We ran rMS-RPBEl on neutral antisite Sr on the Ca sublattice (SrCa) (next to 4 Au, 8 Ca and 1 Sr) in tetragonal SrCa2Au (P4mm) (32-atom supercell) and found that its density of states within about 0.4 eV of the Fermi energy is 0.830 states/eV per atom.

We ran TASK on the (110) surface of NbMnFeAl (F-43m) (10.4 Å film) and found that its calculated Eg is 0.00 eV.

When a tetragonal Hf2TiGe2(1 0 1) slab (P4/mbm) (slab thickness = 9.8 Å) is calculated with r²SCAN+SOC, the WF is 3.82 eV.

When substitutional Rh on the Pt site (RhPt) in tetragonal Pt2Si (diplatinum silicide) (I4/mmm) (substituted fraction x = 1/16) is calculated with HSE12 (remark: doubtful: the cell's symmetry or starting geometry may have kept it from a lower structure), the density of states within about 0.4 eV of the Fermi energy is 0.305 states/eV per atom.

We ran vdW-DF-cx on monoclinic Ta2CrS5Se (Cm) and found that its density of states within about 0.4 eV of the Fermi energy is 0.439 states/eV per atom, its electron spin polarization in an energy window around EF is -51.20 % and its largest on-site spin moment is 1.662 Bohr magnetons.

When triclinic Mg2Au9 (P-1) is calculated with GGA-PBEsol, the density of states within about 0.4 eV of the Fermi energy is 0.272 states/eV per atom.

We ran EV93 on orthorhombic TiSnS4 (P2221) and found that its calculated largest eigenvalue gap in the neighborhood of the Fermi level is 1.659 eV and its calculated electronic gap between occupied and empty levels is 1.659 eV.

When a cubic Ra2TlTaO6(1 1 0) slab (Fm-3m) (slab thickness = 6.0 Å) is calculated with GGA-PBEsol, the E_vac − E_CBM is 5.08 eV.

When a (0 0 1)-oriented surface of tetragonal CdSe (cadmium selenide) (P42/mnm) (slab thickness = 6.5 Å) is calculated with LDA, the calculated smallest direct gap is 1.403 eV. In the lab, bulk CdSe (hexagonal, P63mc) shows a band gap of 1.74 eV.

We ran r²SCAN on orthorhombic YCu2Ga2 (Fmmm) and found that its density of states within about 0.4 eV of the Fermi energy is 0.435 states/eV per atom.

We ran GGA-PBEsol on a neutral O vacancy defect (VO) (site 2 of 3) in Ruddlesden–Popper Sr2LaMn2O7 (48-atom simulation cell, with respect to the elemental phases) (remark: doubtful) and found that its defect formation energy is 4.78 eV.

When a rhombohedral V6Mo(11-20) slab (R-3) (slab thickness = 16.7 Å) is calculated with r²SCAN, the average nearest-neighbour interatomic distance is 2.503 Å, the film thickness measured between the outermost atomic centers is 15.58 Å and the minimum interatomic distance is 2.425 Å.

We ran r²SCAN on a neutral Zn vacancy (5-fold site) in Ca3Cu3Zn8 (C2/m) (28-atom cell) and found that its average outward displacement of the defect's nearest neighbors is 0.095 Å and its maximum atomic displacement in the host lattice is 0.265 Å.

We ran HSEsol on tetragonal Ti2VAu (P42/mmc) and found that its density of states within about 0.4 eV of the Fermi energy is 0.673 states/eV per atom.

We ran HSE06 on neutral Li in an interstitial position (Li_i) in tetragonal In6GaAs7 (I-4m2) (28-atom supercell) and found that its calculated largest eigenvalue gap in the neighborhood of the Fermi level is 0.284 eV and its calculated electronic gap between occupied and empty levels is 0.000 eV.

When rhombohedral Fe4Se3S3 (R32) is calculated with GGA-PBEsol, the density of states within about 0.4 eV of the Fermi energy is 0.824 states/eV per atom, the electron spin polarization in an energy window around EF is -23.54 % and the largest on-site spin moment is 0.649 Bohr magnetons.

We ran HSE06 on a tetragonal InSn(1 1 0) slab (I41/amd) (slab thickness = 8.6 Å) (remark: doubtful: it includes the strain energy of another functional's geometry) and found that its surface energy is 0.42 J m-2.

We ran r²SCAN on substitutional Na on the Si site (NaSi) in tetragonal Ba3SiO5 (tribarium silicate) (I4/mcm) (substituted fraction x = 1/4) and found that its a is 7.235 Å, its cell parameter along the c axis is 11.84 Å, its doped-site bond distance d_avg, averaged over the 4 nearest neighbours is 2.106 Å and its change in average atomic volume is 3.212 %.

When ScInN2 (Pmc21) is calculated with HSE06, the calculated Eg is 2.83 eV.

We ran MS-PBEl on substitutional Cd on the Sb site (CdSb) in rhombohedral AmSb (americium antimonide) (R-3m) (substituted fraction x = 1/14) (remark: doubtful) and found that its density of states within about 0.4 eV of the Fermi energy is 2.633 states/eV per atom.

When a (10-10)-oriented slab of La6In2Sb (slab thickness of about 8 Å, indexed in the ordered cell, In atoms nearest the surface replaced with Zn) is calculated with PBEsol+SOC, the density of states within about 0.2 eV of the Fermi energy is 1.695 states/eV per atom.

We ran GGA-PBEsol on Sn substituting for Ga in Mn2ZnGa (P4/mmm) (1 in 8) and found that its density of states within about 0.4 eV of the Fermi energy is 0.570 states/eV per atom, its electron spin polarization in an energy window around EF is -29.03 %, its total magnetization of the cell is 41.52 Bohr magnetons and its largest on-site spin moment is 2.654 Bohr magnetons.

When trigonal Sm2O2S (samarium oxysulfide) (P-3m1) is calculated with GGA-PBEsol, the mean atomic volume is 17.0 Å³ per atom. As measured, it has a volume of 17.64 Å³/atom (diffraction).

We ran HSE06 on trigonal ThCu2P2 (P-3m1) and found that its a is 4.033 Å, its cell parameter along the c axis is 6.473 Å, its calculated density is 7.670 g/cm3, its average nearest-neighbour interatomic distance is 2.505 Å and its minimum interatomic distance is 2.410 Å. When it is measured, a = 4.028, c = 6.469 Å (diffraction).

When an orthorhombic Mg2Y2Cu(1 1 0) slab (Ibam) (slab thickness = 11.5 Å) is calculated with LDA (remark: doubtful: it includes the strain energy of another functional's geometry), the surface energy is 0.99 J m-2.

We ran GGA-PBEsol on rhombohedral La2Pd6Al (R-3m) and found that its density of states within about 0.2 eV of the Fermi energy is 0.338 states/eV per atom.

When a nanosheet of monoclinic Hf3VSe6Te2 (Pm) (1 ML) is calculated with TASK, the magnetization M is 0.12 μB/atom.

When monoclinic SrCO3 (strontium carbonate) (P21/m) is calculated with LDA (remark: doubtful: it includes the strain energy of another functional's geometry), the formation enthalpy is -2.56 eV per atom. In the lab, SrCO3 (strontianite, Pnma) shows a formation enthalpy of -1218.7 kJ/mol (298 K).

When an orthorhombic TiCoAl(0 0 1) slab (Cmcm) (slab thickness = 8.0 Å) is calculated with EAM (force field), the surface energy is 1.39 J m-2.

We ran r²SCAN+SOC on a monoclinic TaPt5(0 1 0) slab (C2/m) (slab thickness = 7.8 Å) (remark: doubtful: it includes the strain energy of another functional's geometry) and found that its surface energy is 2.44 J m-2.

We ran HSE06+D3 on a nanosheet of monoclinic B2S2O9 (C2) (layer count 2) and found that its average nearest-neighbour interatomic distance is 1.434 Å.

When orthorhombic NbW4Mo (Amm2) is calculated with GGA-PBEsol, the calculated Eg is 0.00 eV.